Calculated properties

Q: What does DFT (r2SCAN) give for orthorhombic IrSi?
A: The cell length a is 5.542 angstrom, the lattice parameter b is 3.250 angstrom and the c-axis length is 6.272 angstrom.
In experiments on it, a = 5.546 Å (powder, on the paper's own axes).

Task: estimate the DFT (r2SCAN) result for CsCl-type CsBr (Pm-3m, #221) (at the r2SCAN+D4 geometry) (remark: of the electrons alone, at long wavelengths).
Answer: refractive index 1.70 and double refraction 0.000
In the lab, CsBr (Pm-3m) shows a refractive index of 1.662 (single crystal).

Task: estimate the SCAN result for CsYTe3O8 (R-3, #148).
Answer: heat of formation -1.9 eV atom⁻¹

Q: What does DFT-PBE give for ZnCr2O4 (Fd-3m)?
A: The electronic part of the relative permittivity (εel) is 6.05.

Task: estimate the r²SCAN0 result for BaCoF4 (Cmc2_1, #36).
Answer: computed VBM–CBM gap 6.8 eV

Task: estimate the DFT-PBEsol result for Bi2Ge3O9 (P6_3/m, #176).
Answer: bulk modulus B0 48 GPa

Task: estimate the RPBE result for chalcocyanite (CuSO4) (remark: it relaxed far from the starting structure).
Answer: computed VBM–CBM gap 0.6 eV

Task: estimate the r²SCAN+D4 result for Heusler Ni2VSn (Fm-3m, #225).
Answer: heat of formation -0.1 eV atom⁻¹

Q: What does DFT-PBE give for Tl3TaS4 (I-43m, #217)?
A: The cell length a is 7.843 angstrom.
Experimentally, it has a = 7.67 Å (diffraction).

Q: What does BLYP give for Be3Al2Si6O18 beryl?
A: The electronic part of the relative permittivity (εel) is 2.50.

Q: What does MS2 give for Rb2AgVS4 (Fddd, #70)?
A: The cell length a is 5.774 angstrom, the lattice parameter b is 13.501 angstrom and the c-axis length is 23.307 angstrom.
Measurements on Rb2AgVS4 (Fddd) find a = 5.82, b = 13.359, c = 23.184 Å (diffraction, on the paper's own axes).

Q: What does DFT-PBE give for chalcopyrite LiGaTe2?
A: The computed minimum vertical gap between the valence and conduction bands is 1.60 eV.
In experiments on it, the band gap is 2.41 eV (chalcopyrite, single crystal, 298 K).

Task: estimate the DFT (LDA) result for CeCoIn5 (P4/mmm, #123).
Answer: total magnetic moment per atom 0.1 μB per atom

Task: estimate the r²SCAN+D3 result for spinel ZnCr2S4 (remark: D3 may have made this false).
Answer: total magnetic moment per atom 0.9 μB per atom
Measurements on it find a saturation moment per atom of 0.8571 μB (single crystal, in a saturating field, 1.5 K, pulsed-field magnetisation).

Task: estimate the r²SCANh result for Ti3GeC2 (P63/mmc) (remark: the same as without the splitting, since it is a metal in r²SCANh).
Answer: highest zone-centre mode frequency (LO/TO splitting included) 691 cm^-1

Task: estimate the DD-r²SCANH with spin-orbit coupling result for kesterite-type Cu2ZnGeS4 (single point on the r2SCAN geometry).
Answer: computed VBM–CBM gap 1.9 eV
Experiment gives it a band gap of 2.07 eV (300 K, optical transmission).

Q: What does DFT (r2SCAN) give for rock-salt HfN (Fm-3m)?
A: The cohesion energy is 7.45 eV atom⁻¹.
In experiments on HfN (Fm-3m), the cohesive energy is 7.57 eV per atom (cubic, atomization energy from thermochemical data at 298 K).

Task: estimate the DFT-PBE result for rhombohedral GeTe.
Answer: cell length a 4.226 angstrom and c-axis length 10.923 angstrom
Measurements on it find a = 4.162, c = 10.672 Å (polycrystal, 295 K, XRD).

Q: What does revPBE+D3 give for CrB-type ScSi?
A: The cell length a is 3.910 angstrom, the lattice parameter b is 9.733 angstrom and the c-axis length is 3.604 angstrom.
Measurements on it find a = 3.988, b = 9.882, c = 3.659 Å (powder, experimental cell quoted from ICSD 42946, on the paper's own axes).

Q: What does r²SCAN0 give for wolframite-type InTaO4?
A: The cell length a is 4.816 angstrom, the lattice parameter b is 5.756 angstrom, the c-axis length is 5.138 angstrom and the lattice parameter β is 91.33 °.
Experimentally, it has a = 4.829, b = 5.779, c = 5.159 Å (powder XRD, on the paper's own axes).

Task: estimate the DFT-PBE result for defect chalcopyrite CdIn2Te4 (I-4).
Answer: cell length a 6.407 angstrom and c-axis length 12.701 angstrom
Experiment gives CdIn2Te4 (I-4) a = 6.205, c = 12.401 Å (X-ray diffraction).

Q: What does BEEF-vdW give for D022 VPt3 (I4/mmm, #139) (remark: in its own antiferromagnetic order)?
A: The total magnetic moment per atom is 0.0 μB per atom.
In the lab, it shows a saturation moment per atom of 0.025 μB (4.2 K, high-field magnetization to 150 kOe).

Q: What does r²SCAN0 give for xenotime YbPO4 (remark: in its own antiferromagnetic order)?
A: The total magnetic moment per atom is 0.0 μB per atom.

Task: estimate the rev-vdW-DF2 result for BaB6 (Pm-3m, #221).
Answer: volume 11 Å³ per atom
In the lab, it shows a volume of 11.11 Å³/atom (diffraction).